Computed values

Task: estimate the PBE0 result for ordered Mo₀.₅W₀.₅Te₂ [C2/m] (-1.5% uniaxial strain along [010]).
Answer: calculated minimum vertical band gap 1.994 eV

Q: What does GGA-PBEsol give for PbPSe₃ [P2₁/c]?
A: The cell volume per atom is 25.4 Å³/atom.

Task: estimate the r²SCAN result for GeBiSbTe4 [I-4m2].
Answer: ΔEf -0.02 eV/atom

Q: What does GGA-PBEsol give for cubic Cs3Sb [Fm-3m]?
A: The lowest zone-centre optic mode frequency (negative when imaginary) is 40.20 1/cm and the birefringence Δn (ne − no) is 0.000.

Measurements on FeCO3 (R-3c) find a volume of 9.76 Å³/atom (diffraction).
Task: estimate the GGA-PBEsol result for calcite-type FeCO₃ (remark: not the ground state).
Answer: cell volume per atom 9.4 Å³/atom

Task: estimate the PET-OMat-S (machine-learned potential) result for CePrH₄ [R3̄m].
Answer: single-crystal elastic constant C44 29.07 GPa

Task: estimate the DFT-LDA result for WZ AlAs (-0.75% uniaxial strain along [1-100]).
Answer: strain energy Es 0.457 meV per atom and σ_uniaxial (tensile > 0) -0.818 GPa

Q: What does GGA-PBEsol give for Sn₃S₂Se [C2/m] (Immm order)?
A: The a-axis lattice constant is 7.111 Å, the unit-cell parameter b is 12.30 Å, the cell parameter along the c axis is 4.100 Å, the density ρ is 5.659 g cm⁻³ and the ⟨dNN⟩ is 2.871 Å.

Task: estimate the MEAM (force field) result for Co₃Cu₂ [P3m1] (+2% biaxial strain in the (0001) plane).
Answer: strain energy Es 8.343 meV per atom and avg. in-plane stress (+ = tension) 5.588 GPa

Task: estimate the PET-MAD-S 1.6 (machine-learned potential) result for AuCu₃Sn₄ [C2/m] (-2.25% biaxial strain in the (001) plane, other dimensions held).
Answer: strain energy Es 12.55 meV per atom and avg. in-plane stress (+ = tension) -4.816 GPa

Experimentally, unstrained BaTiO3 (tetragonal, P4mm) has a smallest direct gap of 3.05 eV (single crystal, 298 K, from k^2 extrapolation, optical absorption edge).
Task: estimate the HSE result for hexagonal BaTiO₃ [P6₃/mmc] (+2% uniaxial strain along [0001]).
Answer: calculated minimum vertical band gap 3.325 eV

Task: estimate the HSE result for VCoSi [F4̄3m].
Answer: calculated band gap 1.43 eV

Q: What does EAM (force field) give for ordered W₀.₃₇₅Mo₀.₆₂₅ [C2]?
A: The cell volume per atom is 15.8 Å³/atom.

Q: What does GLLB-SC give for ordered Ge₀.₂₅Si₀.₇₅ [P2/m]?
A: The calculated minimum vertical band gap is 0.736 eV.

Q: What does GGA-PBE give for CdSe [Fm3̄m] (+3.6% uniaxial strain along [111])?
A: The average Fermi velocity is 4.242 10⁵ m/s, the strain energy Es is 5.758 meV per atom and the σ_uniaxial (tensile > 0) is 2.372 GPa.

In the lab, ZnS (phase not stated) shows an electronic permittivity of 5.07 (300 K).
Q: What does GGA-PBEsol give for wurtzite ZnS [P6₃mc]?
A: The lowest zone-centre optic mode frequency (negative when imaginary) is 68.45 1/cm and the average ε∞ is 6.014.

Task: estimate the PET-OMAD-S (machine-learned potential) result for GePbC [P3m1].
Answer: cell volume per atom 19.2 Å³/atom

When TlCl (Pm-3m) is measured, the electronic permittivity is 5.1 (square of refractive index) and the refractive index is 2.25 (printed as n_e).
Q: What does r²SCAN give for rock-salt TlCl [Fm-3m]?
A: The average ε∞ is 4.046, the static refractive index n(0) averaged over directions is 2.011 and the birefringence Δn (ne − no) is 0.000.

In the lab, Ge (Fd-3m) shows a Knoop hardness of 780 kgf/mm² (diamond, 300 K), a longitudinal speed of sound of 5.18 km/s (293 K), a transverse speed of sound of 3.2 km/s (cubic) and a Debye temperature of 374 K (pure).
Task: estimate the DFT-LDA result for diamond-cubic Ge.
Answer: empirical-model Hv 7.224 GPa, vL (polycrystal) 5.005 km/s, polycrystalline shear wave velocity 3.012 km/s and Debye temperature from elastic wave velocities 349.4 K

Task: estimate the GGA-PBEsol result for NiMn [R3̄m].
Answer: DOS within ~0.2 eV of EF 1.600 states/eV per atom and average Fermi velocity 2.898 10⁵ m/s

Task: estimate the GGA-PBEsol result for Li2TaNbO6 [Amm2] (at 20 GPa) (remark: without LO-TO splitting).
Answer: highest phonon wavenumber at q = 0 (without LO–TO splitting) 995 1/cm

Q: What does PBE0 give for Al4PSb3 [Pmm2]?
A: The calculated band gap is 1.93 eV.

Task: estimate the GGA-PBEsol result for Hg2Zn2S3Se [P3m1] (on the lattice of Cd2Zn2S3Se) (remark: without LO-TO splitting).
Answer: highest phonon wavenumber at q = 0 (without LO–TO splitting) 333 1/cm

Q: What does revPBE give for Au3Al2GaTe6 [Cm]?
A: The cell volume per atom is 33.2 Å³/atom.